Formula  System  expt.  Method  Calculated smallest direct gap [eV]
2H β-GaSe  under an applied pressure of 1.5 GPa  GaSe (P63/mmc) at ambient pressure: smallest direct gap = 1.97 eV (powder, diffuse reflectance)  DFT (LDA)  0.846